Simulation summary

When A15 AuV3 is calculated with PET-OMat-S (machine-learned potential) (remark: without LO-TO splitting), the highest-frequency Γ mode without LO–TO splitting is 271 1/cm.
We ran PET-OMAD-S (machine-learned potential) on CuPt-type In0.5Ga0.5As (remark: without LO-TO splitting) and found that its highest-frequency Γ mode without LO–TO splitting is 240 1/cm.
We ran PET-OMat-S (machine-learned potential) on IrSn2 [Fm-3m] (P = 1 GPa) (remark: without LO-TO splitting) and found that its highest-frequency Γ mode without LO–TO splitting is 142 1/cm.
We ran r²SCAN+rVV10 on gray arsenic (uniaxial strain ∥ [1-100]: +2.4%) (remark: without LO-TO splitting) and found that its highest-frequency Γ mode without LO–TO splitting is 256 1/cm. In the lab, unstrained As (R-3m) shows a highest zone-centre phonon of 257 cm⁻¹ (A1g mode, crystalline arsenic, Raman).
We ran MACE-MPA-0 (machine-learned potential) on Ge2Ni5PtSi4 [Pm] (remark: without LO-TO splitting) and found that its highest-frequency Γ mode without LO–TO splitting is 366 1/cm.
We ran DFT (LDA) on Au2CdGeSe4 [I-42m] (remark: without LO-TO splitting) and found that its highest-frequency Γ mode without LO–TO splitting is 254 1/cm.
When tiemannite (mercury selenide) (biaxially strained by -2.4% in the (111) plane) is calculated with MACE-MPA-0 (machine-learned potential) (remark: without LO-TO splitting), the highest-frequency Γ mode without LO–TO splitting is 112 1/cm. In the lab, unstrained HgSe (F-43m) shows a highest zone-centre phonon of 133 cm⁻¹ (90 K, Raman scattering).
We ran DFT (r2SCAN) on GaAlSb2 [C2/m] (remark: without LO-TO splitting) and found that its highest-frequency Γ mode without LO–TO splitting is 254 1/cm.
When ordered GaAs0.5Sb0.5 [P3m1] (keeping the Al2AsSb lattice) is calculated with WC (remark: without LO-TO splitting), the highest-frequency Γ mode without LO–TO splitting is 250 1/cm.
When 1T-titanium diselenide [P-3m1] is calculated with DFT (LDA) (remark: without LO-TO splitting), the highest-frequency Γ mode without LO–TO splitting is 311 1/cm.
We ran SevenNet-0 (machine-learned potential) on O6ScSn2Ta [Pmm2] (remark: without LO-TO splitting) and found that its highest-frequency Γ mode without LO–TO splitting is 755 1/cm.
We ran MACE-MPA-0 (machine-learned potential) on C6Si5Sn [Pm] (remark: without LO-TO splitting) and found that its highest-frequency Γ mode without LO–TO splitting is 837 1/cm.
When ordered HgSe0.8Te0.2 [I-4m2] is calculated with Stillinger-Weber (force field) (remark: without LO-TO splitting), the highest-frequency Γ mode without LO–TO splitting is 213 1/cm.
When osmium (Os) [P63/mmc] (biaxially strained by +3% in the (11-20) plane) is calculated with DFT (PBEsol) (remark: without LO-TO splitting), the highest-frequency Γ mode without LO–TO splitting is 178 1/cm.
We ran PET-OMAD-S (machine-learned potential) on ordered NiP0.5As0.5 [P-6m2] (biaxially strained by +2% in the (0001) plane) (remark: without LO-TO splitting) and found that its highest-frequency Γ mode without LO–TO splitting is 341 1/cm.
When Li3Pt [Fm-3m] is calculated with DFT (LDA) (remark: without LO-TO splitting), the highest-frequency Γ mode without LO–TO splitting is 453 1/cm.